{"compound": "La3GaOS5", "space_group": "Pnma", "experimental value": "band gap = 2.3 eV (diffuse reflectance)", "method": "DFT-HSE06", "theoretical electronic band gap [eV]": 2.01}
{"compound": "Zr2V2C3", "space_group": "C2/m", "system": "dilute B impurity", "method": "DFT-r2SCAN", "solution energy of B on the C site [eV]": -0.48, "enthalpy of solution of B substituting for C at the solubility limit [eV]": 1.19, "volume change per B atom substituting for C [Å^3]": 2.1}
{"compound": "Ca2TaMoO6", "space_group": "P21/c", "method": "r2SCAN+U+rVV10", "maximum local moment m_max [μB]": 1.69, "magnetization [T]": 0.00, "E(lowest non-FM order) − E(FM) [meV per magnetic atom]": -15}
{"compound": "Mn3FeSi4", "space_group": "R3", "method": "DFT-r2SCAN", "crystal density [g/cm^3]": 5.96, "formation energy with respect to competing phases [meV/atom]": 21, "cohesive energy per atom [eV atom⁻¹]": 4.44, "electronic density of states at the Fermi level N(E_F) [per eV per atom]": 0.29}
{"compound": "Zn3BeSe4", "space_group": "P-43m", "method": "r2SCAN+rVV10", "crystal density [g/cm^3]": 5.15, "formation energy with respect to competing phases [meV/atom]": 16, "cohesive energy per atom [eV atom⁻¹]": 3.31}
{"compound": "Ba(AsF6)(BF4)", "space_group": "Pnma", "method": "DD-r2SCANH with spin-orbit coupling", "offset of the lowest direct gap above the band gap computed with DD-r²SCANH [eV]": 0.00}
{"compound": "antiperovskite Sc3InN", "system": "(1 1 0) slab", "method": "DFT-r2SCAN", "E_vac − E_F [eV]": 2.79}
{"compound": "o'-P2O5", "space_group": "Pnma", "system": "scheme: MBD-FI, parts: layers", "method": "HSE06+MBD-FI (on r2SCAN+rVV10's structures)", "HSE06+MBD-FI exfoliation energy [meV/Å^2]": 33.2}
{"compound": "Cs2Hg2NiBr8", "space_group": "C2/m", "method": "DFT-HSE06", "theoretical minimum direct band gap [eV]": 3.09, "theoretical E_g^SOC [eV]": 2.97}
{"compound": "TaBe12", "space_group": "I4/mmm", "experimental value": "Young's modulus = 310 GPa (ceramic, 298 K)", "method": "DFT-r2SCAN", "elastic shear modulus [GPa]": 152, "elastic modulus (E) [GPa]": 335}
{"compound": "Rh3CuZn4", "space_group": "I4/mmm", "method": "DFT-r2SCAN", "V/N [Å³/atom]": 13.1}
{"compound": "Zr2Zn2In", "space_group": "Cmmm", "method": "DFT-r2SCAN", "particle elongation (Gibbs–Wulff construction)": 1.09, "flatness of the equilibrium crystal shape": 1.03, "Wulff area ratio A_{hkl}/A_total for the dominant form [%]": 38, "mean specific surface energy of the Wulff polyhedron [J m⁻²]": 1.61, "nanoparticle formation energy (size 5 nm) [eV atom⁻¹]": -0.172, "sphericity of the equilibrium crystal shape": 0.94}